Simulation summary

Task: estimate the PET-MAD-S 1.6 (machine-learned potential) result for monoclinic W₂MoSi₆ (space group C2/m, no. 12).
Answer: volume 13 Å³/atom

Q: What does PET-OMAD-S (machine-learned potential) give for the hexagonal HfMoN₂ (11-20) surface (space group P-6m2, no. 187) (8.9 Å film)?
A: The surface energy is 1.7 J/m2.

Task: estimate the PBEsol result for the triclinic In₃GaTe₄ (010) surface (space group P-1, no. 2) (7.0 Å film).
Answer: density of states within about 0.2 eV of the Fermi level 0.434 states/eV per atom

Task: estimate the optB86b-vdW result for a nanosheet of monoclinic WMoS₃Se (space group Pm, no. 6) (1 layer) (remark: doubtful).
Answer: ionization energy 6.0 eV

Q: What does HSE06 give for a Pb_In center (next to 1 In and 3 Te) in trigonal In₃GaTe₂Se₂ (space group P3m1, no. 156) (1 in 12)?
A: The calculated gap between filled and empty levels is 0.000 eV.

Q: What does PBE give for the (001) surface of Fe3Ni4 (space group C2/m) (5.8 Å film)?
A: The density of states within about 0.2 eV of the Fermi level is 1.070 states/eV per atom, the spin polarisation near the Fermi level is -66.82 % and the largest spin moment on one atom is 2.707 μB.

Task: estimate the HSEsol result for orthorhombic SiSeS (space group Pban, no. 50).
Answer: calculated widest gap near the Fermi level 2.841 eV and calculated gap between filled and empty levels 2.841 eV

Q: What does SevenNet-l3i5 (machine-learned potential) give for monoclinic Co₃Cu₂ (space group C2/m, no. 12)?
A: The bulk modulus is 244 GPa.

Q: What does r2SCAN give for the tetragonal Ga₂AlP₃ (100) surface (space group I-4m2, no. 119) (7.7 Å film)?
A: The ionization energy is 5.8 eV.

Q: What does PBEsol give for a nanosheet of monoclinic HfZrS₄ (space group P2/m, no. 10) (2 layers)?
A: The electron affinity is 5.4 eV.

Task: estimate the HSE06@PBE result for a nanosheet of monoclinic MgPb₃I₈ (space group P2/m, no. 10) (2 layers).
Answer: electron affinity 3.3 eV

Task: estimate the HSE06@PBE result for cubic Na₂Te (space group Fm-3m, no. 225).
Answer: calculated smallest direct gap 2.844 eV

Q: What does LDA give for the (110) surface of chalcopyrite AgAlSe2 (space group I-42d) (10.4 Å film)?
A: The calculated band gap is 1.6 eV.
Experiment gives bulk AgAlSe2 (I-42d) a band gap of 2.55 eV.

Q: What does HSE06@PBE give for the tetragonal KInTe₂ (101) surface (space group I4/mcm, no. 140) (8.5 Å film)?
A: The electron affinity is 3.2 eV.

Q: What does LDA give for monoclinic In₂Ga₂AlP₅ (space group Cm, no. 8)?
A: The calculated widest gap near the Fermi level is 0.633 eV and the calculated gap between filled and empty levels is 0.633 eV.

Q: What does PBEsol give for the tetragonal Sc₂InGaN₄ (110) surface (space group P4/mmm, no. 123) (6.7 Å film)?
A: The calculated band gap is 0.0 eV.

Task: estimate the RPBE result for a V_Si⁰ center (next to 2 Co and 2 Ni) in orthorhombic Co₃NiSi₈ (space group Pmmm, no. 47) (24-atom cell, from the pure elements) (remark: doubtful: it includes the strain energy of another functional's geometry).
Answer: formation energy 1.7 eV

Task: estimate the SevenNet-0 (machine-learned potential) result for a V_N⁰ center (next to 2 Ge and 1 Si) in rhombohedral Ge₃Si₃N₈ (space group R3, no. 146) (28-atom cell, from the pure elements).
Answer: formation energy 2.5 eV

Task: estimate the PBE result for a neutral Zn vacancy (site 1 of 4) in MgZn2S3 (space group Cm) (36-atom cell, from the pure elements).
Answer: formation energy 4.4 eV

Task: estimate the PBE result for rhombohedral LiAlS₂ (space group R3m, no. 160).
Answer: mean electron effective mass 0.27 m_e

Task: estimate the rSCAN result for B2 TiZn (remark: doubtful: it includes the strain energy of another functional's geometry).
Answer: formation energy -0.2 eV/atom

Q: What does AM05 give for a Ge_Si⁰ center (site 3 of 3) in monoclinic Ti₄Si₃Ge (space group P2/m, no. 10) (32-atom cell, from the pure elements) (remark: doubtful: it includes the strain energy of another functional's geometry)?
A: The formation energy is 0.3 eV.

Q: What does PBEsol give for BAlPSb (space group R3m)?
A: The lattice constant a is 3.770 Å, the lattice constant c is 18.83 Å, the density is 4.096 g/cm³, the mean distance to the nearest neighbour is 2.148 Å and the mean distance from P to its nearest neighbour is 1.971 Å.

Q: What does optB88-vdW give for monoclinic SnGeSe₄ (space group P2/m, no. 10) (remark: doubtful)?
A: The density of states within about 0.2 eV of the Fermi level is 0.159 states/eV per atom.

Task: estimate the rev-vdW-DF2 result for a nanosheet of monoclinic MnFeP₂S₆ (space group C2, no. 5) (1 layer).
Answer: density of states within about 0.2 eV of the Fermi level 0.743 states/eV per atom, spin polarisation near the Fermi level -4.65 % and largest spin moment on one atom 3.961 μB

Q: What does PBE give for a nanosheet of GeBi₂Te₄ (under +1% of biaxial strain in its plane)?
A: The electron affinity is 3.6 eV.

Q: What does PBE give for monoclinic InAlZnO₄ (space group Cm, no. 8)?
A: The mean electron effective mass is 0.25 m_e.

Task: estimate the SevenNet-l3i5 (machine-learned potential) result for orthorhombic Na₂Bi₂Se₃S (space group Imm2, no. 44) (remark: doubtful: the cell and its end members may not have kept one structure).
Answer: energy of mixing from NaBiS2 and NaBiSe2 in the I41/amd structure 6.983 meV/atom

Q: What does PBEsol give for the trigonal Te (10-11) surface (space group P3₂21, no. 154) (14.8 Å film)?
A: The mean distance to the nearest neighbour is 2.896 Å, the distance between the film's outermost nuclei is 13.00 Å and the shortest distance between two atoms is 2.744 Å.

Q: What does PBE give for Be12Pt (space group I4/mmm)?
A: The density of states within about 0.4 eV of the Fermi level is 0.152 states/eV per atom.

Task: estimate the PBE result for the ilmenite MgSnO₃ (11-20) surface (5.3 Å film).
Answer: calculated band gap 2.0 eV
In experiments on MgSnO3 (phase not stated), the optical gap is 3.38 eV (film, direct allowed, spray-deposited from 1:1 Mg:Sn solution, annealed at 500 C, Tauc plot).

Task: estimate the PBE+D3 result for the orthorhombic Zn₂Al₃ (010) surface (space group Immm, no. 71) (7.1 Å film).
Answer: surface energy 1.2 J/m2